Within r²SCAN-L, Ba2Ca2Sb2O in I4/mmm is found to have a volume of 30 Å³/atom. Ga-III in I4/mmm was studied in PET-OMAD-S (machine-learned potential), where its volume equals 18 Å³/atom. Experiment gives Ga (Cmcm) a volume of 18.68 Å³/atom (257 K, diffraction). rhombohedral Br2IRb in R-3m was studied in PET-MAD-S 1.6 (machine-learned potential), where its volume equals 38 Å³/atom. rhombohedral Al2AsIn3N4 in R3m was studied in PBEsol, where its volume equals 16 Å³/atom.